## Al1 Ge1 H1 Sr1 (P3m1, No. 156)
r2SCAN results
mean atomic volume: 19.4 Å³/atom

## Al2 Ge1 O5 (Cmcm, No. 63)
r2SCAN results
mean atomic volume: 9.8 Å³/atom

## Ba2 Nb5 O9 (P4/mmm, No. 123)
PBEsol results
mean atomic volume: 13.1 Å³/atom
experimental value: volume = 13.29 Å³/atom (diffraction)

## K1 S3 Tl1 (Cmc2_1, No. 36)
r2SCAN+rVV10 results
mean atomic volume: 26.0 Å³/atom

## Al6 Ge1 W1 (Pm-3, No. 200)
r2SCAN results
mean atomic volume: 15.6 Å³/atom

## As1 In3 Se3 (Pmm2, No. 25)
r2SCAN results
mean atomic volume: 30.0 Å³/atom

## CdGaAsS (R3m)
HSE06+D3 results
mean atomic volume: 23.1 Å³/atom

## Au12 Mn1 Zn3 (P-6m2, No. 187)
r2SCAN results
mean atomic volume: 16.7 Å³/atom

## Au5 K3 Pb1 (Imma, No. 74)
r2SCAN results
mean atomic volume: 26.5 Å³/atom

## magnesium indium telluride (MgIn2Te4) (I-4, No. 82)
HSE06 results
mean atomic volume: 36.1 Å³/atom

## Dy2 Se6 Tb3 (C2/m, No. 12)
r2SCAN+rVV10 results
mean atomic volume: 25.2 Å³/atom

## Ag1 Pd14 Sb1 (P4/mmm, No. 123)
r2SCAN results
mean atomic volume: 15.3 Å³/atom

## Cr1 Cu8 In7 S8 Se8 (C2, No. 5)
r2SCANh results
mean atomic volume: 22.4 Å³/atom

## CaGaGe (P63/mmc)
r2SCAN results
mean atomic volume: 22.1 Å³/atom
experimental value: volume = 22.31 Å³/atom (diffraction)

## Mn1 S1 Te4 Zn4 (I-4, No. 82)
r2SCAN+rVV10 results
mean atomic volume: 26.6 Å³/atom

## Ag8 Ga1 La7 O16 (R-3m, No. 166), treated as non-magnetic
B3LYP results
mean atomic volume: 19.1 Å³/atom